DFT results

[LDA] SrNi2Cu3 [P6/mmm], on the lattice of SrNi2Zn3: density of electronic states g(E) within roughly 0.2 eV on either side of the Fermi level = 0.716 states/eV per atom, maximum atom-resolved spin moment = 0.000 Bohr magnetons
[r2SCAN] orthorhombic iridium monosilicide: volume per atom = 14.2 Å³ per atom [experimental value: volume = 13.99 Å³/atom (diffraction)]
[PBEsol] rhombohedral Ca4N2ClI [No. 166], -2.4% biaxial strain in the (11-20) plane: wavenumber of the lowest-lying optical phonon at the Brillouin zone centre (negative if imaginary) = 70.28 cm-1
[r2SCAN] orthorhombic NbPS [No. 71]: volume per atom = 16.3 Å³ per atom [experimental value: volume = 16.08 Å³/atom (diffraction)]
[LDA] orthorhombic Rb2CdO2 (rubidium cadmium oxide) [No. 72] (remark: without LO-TO splitting): highest Γ-point phonon frequency = 431 cm-1
[r2SCAN] orthorhombic BiSc2AlN4 (bismuth scandium aluminum nitride) [No. 47]: enthalpy of formation = -1.01 eV atom⁻¹
[r2SCAN+rVV10] trigonal Zr2HfSe3Te3 [No. 156]: calculated VBM–CBM gap = 0.00 eV
[r2SCAN] hexagonal Be-Ti compound Be5Ti [No. 191], on the lattice of Be5Zr: average nearest-neighbor distance = 2.252 Å, avg. NN distance at the Ti site (18 neighbors) = 2.788 Å
[LC-ωPBE+SOC] orthorhombic Cs4Zn2SnSi (cesium zinc tin silicide) [No. 38] (remark: without LO-TO splitting): highest Γ-point phonon frequency = 363 cm-1
[HSE06] tetragonal La-Y-Cu-Zn compound LaYCuZn [No. 99]: K_0 = 55 GPa
[AM05] hexagonal ScAuO2 (scandium gold oxide) [No. 194], +1% biaxial strain in the (0001) plane: CBM effective mass = 0.60 m₀
[r2SCAN] NaRhS2 [P-3m1], +1% uniaxial strain along [11-20]: elastic strain energy = 0.751 meV per atom, uniaxial stress (tension positive) = 1.347 GPa